First-principles data

DFT-PBEsol run on V₂Nb₃Ta₂C₇ (vanadium niobium tantalum carbide) in R3m, #160, -3% [0001] uniaxial strain, lateral dimensions fixed finished: density of states within about 0.4 eV of the Fermi level = 0.391 states/eV per atom, energy relative to the unstrained cell = 16.31 meV/atom, uniaxial stress, positive in tension = -17.26 GPa
DFT-PBEsol run on MgZnO₂ (magnesium zinc oxide) in Pmn2₁, #31, P = 10 GPa finished: static permittivity = 6.8
SevenNet-0 (machine-learned potential) run on InGaAl₂N₄ (indium gallium aluminum nitride) in Cm, #8, biaxial ε_∥ = -1%, (001) plane finished: energy relative to the unstrained cell = 2.342 meV/atom, mean in-plane stress, positive in tension = -3.093 GPa
HSE06@PBE run on Ag₂TaNbO₆ (silver tantalum niobium oxide) in C2, #5, at the lattice parameters of Na₂TaNbO₆ finished: computed band gap = 3.89 eV
rev-vdW-DF2 run on ZnGeO₂ in Pnma, #62, at the lattice parameters of SnGeO₂ finished: mean distance to the nearest neighbour = 1.944 Å, mean distance from the Zn site to its 4 nearest neighbours = 2.088 Å
DFT-PBE run on W₂MoN₃ (tungsten molybdenum nitride) in Amm2, #38, biaxial ε_∥ = +3%, (010) plane (remark: doubtful) finished: energy relative to the unstrained cell = 40.28 meV/atom
DFT-PBEsol run on alpha-quartz germanium dioxide in P3₁21, #152 (remark: without LO-TO splitting) finished: top optical phonon = 902 cm-1; vs experiment: highest zone-centre phonon 960 cm⁻¹ (Raman)
DFT-PBEsol run on Li8PtO6 in R-3, at 5 GPa finished: change in volume = -4.250 %
DFT-r2SCAN run on VNbO₄ (vanadium niobium oxide) in P-4m2, #115, P = 4 GPa finished: computed band gap = 0.00 eV
r2SCAN+D3(BJ) run on bismuth monoiodide (BiI) in P6₃/mmc, #194 finished: volume = 46.1 Å³/atom; vs experiment: BiI (C2/m): volume 39.78 Å³/atom (diffraction)
MACE-MPA-0 (machine-learned potential) run on B₃NPAs in Cm, #8 finished: shear modulus (Hill average) = 96.51 GPa, Young's modulus (Hill average) = 248.7 GPa, Poisson's ratio (Hill average) = 0.288, Vickers hardness (empirical estimate) = 14.57 GPa, longitudinal speed of sound in a polycrystal = 9.041 km/s, transverse speed of sound in a polycrystal = 4.932 km/s
DFT-PBEsol run on Hg3Sb2 in Pn-3m finished: volume = 30.8 Å³/atom